In the lab, Cd (P63/mmc) shows a C33 of 51.3 GPa (hexagonal, single crystal, 293 K, isothermal), a C44 of 20.4 GPa (hcp, single crystal) and a C66 of 36.5 GPa (hexagonal, single crystal). AM05 predicts that hcp Cd (P63/mmc) has a C33 of 50.1 GPa, a C44 of 19.0 GPa and a C66 of 41.2 GPa. vdW-DF3-opt2 predicts that alpha-dimanganese silicate has a C33 of 239 GPa, a C44 of 41.0 GPa and a C66 of 31.4 GPa. Experimentally, FeSi (P213) has a C44 of 125.2 GPa (single crystal, 300 K). HSEsol predicts that ε-iron monosilicide has a C33 of 339 GPa, a C44 of 144 GPa and a C66 of 144 GPa. GGA-PBE gives half-Heusler niobium iron antimonide a C33 of 312 GPa, a C44 of 65.8 GPa and a C66 of 65.8 GPa. When GaN (P63mc) is measured, the C33 is 398 GPa (wurtzite), the C44 is 105 GPa (wurtzite) and the C66 is 122 GPa (wurtzite, Brillouin scattering). vdW-DF2 predicts that wurtzite GaN (P63mc) has a C33 of 321 GPa, a C44 of 84.8 GPa and a C66 of 102 GPa. Experiment gives Ca3Ga3TaSi2O14 (P321) a C33 of 225.1 GPa (impedance and pulse-echo), a C44 of 39.02 GPa (4.2 K, ultrasonic pulse-echo) and a C66 of 44.2 GPa (langasite type, single crystal, 298 K, resonance-antiresonance). SCAN predicts that calcium tantalum gallium silicate (No. 150) has a C33 of 233 GPa, a C44 of 32.0 GPa and a C66 of 40.8 GPa. As measured, WSi2 (I4/mmm) has a C33 of 552.3 GPa, a C44 of 211.6 GPa and a C66 of 217.5 GPa. HSE06+D3 gives tetragonal tungsten silicide (No. 139) a C33 of 658 GPa, a C44 of 252 GPa and a C66 of 252 GPa. When CeO2 (Fm-3m) is measured, the C44 is 60 GPa (Brillouin scattering). vdW-DF2 gives fluorite ceric oxide a C33 of 295 GPa, a C44 of 44.3 GPa and a C66 of 44.3 GPa. optB86b-vdW gives scheelite-type PbWO4 (I41/a) a C33 of 94.7 GPa, a C44 of 25.5 GPa and a C66 of 41.4 GPa. MS2 gives C54 TiSi2 (Fddd) a C33 of 431 GPa, a C44 of 75.7 GPa and a C66 of 122 GPa. Experimentally, SrF2 (Fm-3m) has a C44 of 31.9 GPa (single crystal, 298 K, adiabatic). r2SCANh predicts that cubic strontium difluoride (No. 225) has a C33 of 129 GPa, a C44 of 33.3 GPa and a C66 of 33.3 GPa. SCAN gives eulytine (bismuth orthosilicate) a C33 of 148 GPa, a C44 of 54.7 GPa and a C66 of 54.7 GPa. When KMgF3 (Pm-3m) is measured, the C44 is 49.83 GPa. HSE gives parascandolaite (potassium trifluoromagnesate) a C33 of 135 GPa, a C44 of 48.2 GPa and a C66 of 48.2 GPa. MS2 predicts that chalcopyrite zinc germanium diarsenide (No. 122) has a C33 of 110 GPa, a C44 of 57.6 GPa and a C66 of 56.6 GPa. r²SCAN predicts that monoclinic CaSi₂O₅ has a C33 of 381 GPa, a C44 of 28.7 GPa and a C66 of 97.3 GPa. optB86b-vdW predicts that InNbO4 (P2/c) has a C33 of 271 GPa, a C44 of 66.4 GPa and a C66 of 57.4 GPa. In the lab, Be2SiO4 (R-3) shows a C33 of 391 GPa (phenacite, single crystal, 298 K) and a C44 of 91.4 GPa (phenacite, single crystal, 298 K). optB86b-vdW predicts that beryllium orthosilicate (No. 148) has a C33 of 380 GPa, a C44 of 83.7 GPa and a C66 of 87.5 GPa. Measurements on Mg3Al2Si3O12 (Ia-3d) find a C44 of 92 GPa (pyrope, single crystal, 298 K, adiabatic). r2SCAN+D3 gives Mg3Al2Si3O12 (Ia-3d) a C33 of 310 GPa, a C44 of 96.5 GPa and a C66 of 96.5 GPa. In the lab, HgTe (F-43m) shows a C44 of 20.4 GPa (single crystal, 290 K). revPBE+D3 gives mercury(II) telluride (No. 216) a C33 of 48.5 GPa, a C44 of 17.3 GPa and a C66 of 17.3 GPa. r2SCAN+rVV10 gives spinel FeV₂O₄ a C33 of 288 GPa, a C44 of 69.6 GPa and a C66 of 69.6 GPa. r2SCAN+D4 predicts that zinc-blende aluminum monophosphide has a C33 of 139 GPa, a C44 of 67.2 GPa and a C66 of 67.2 GPa. vdW-DF2 gives AlB2-type vanadium diboride (No. 191) a C33 of 418 GPa, a C44 of 187 GPa and a C66 of 257 GPa. Measurements on RbBr (Fm-3m) find a C44 of 3.9 GPa (single crystal, 298 K, adiabatic). revTPSS predicts that rock-salt RbBr (Fm-3m) has a C33 of 27.0 GPa, a C44 of 4.1 GPa and a C66 of 4.1 GPa. revTPSS predicts that Ta₄AlC₃ MAX phase has a C33 of 437 GPa, a C44 of 153 GPa and a C66 of 170 GPa. RPBE predicts that PrRu4P12 (Im-3) has a C33 of 281 GPa, a C44 of 100 GPa and a C66 of 100 GPa. rev-vdW-DF2 predicts that colquiriite lithium calcium aluminium fluoride has a C33 of 106 GPa, a C44 of 51.2 GPa and a C66 of 38.4 GPa. HSE06+D3 predicts that Mo2N (I41/amd) has a C33 of 494 GPa, a C44 of 63.9 GPa and a C66 of 189 GPa. optB86b-vdW predicts that baryte (barium sulphate) has a C33 of 111 GPa, a C44 of 7.3 GPa and a C66 of 26.4 GPa. vdW-DF3-opt2 gives scheelite-type lithium gadolinium tetrafluoride a C33 of 154 GPa, a C44 of 36.6 GPa and a C66 of 24.3 GPa. When CdS (P63mc) is measured, the C33 is 91.83 GPa (B4 (α-ZnS type), 300 K), the C44 is 14.7 GPa (hexagonal, single crystal, 293 K, ultrasonic) and the C66 is 16.3 GPa (wurtzite, single crystal). rVV10 gives wurtzite CdS (P63mc) a C33 of 86.0 GPa, a C44 of 12.9 GPa and a C66 of 14.3 GPa. As measured, Nb (Im-3m) has a C44 of 28.7 GPa (bcc, single crystal, adiabatic). r2SCAN+D4 predicts that columbium (No. 229) has a C33 of 256 GPa, a C44 of 12.4 GPa and a C66 of 12.4 GPa. r2SCAN0 gives Ca₄Al₆WO₁₆ (No. 217) a C33 of 120 GPa, a C44 of 60.0 GPa and a C66 of 60.0 GPa.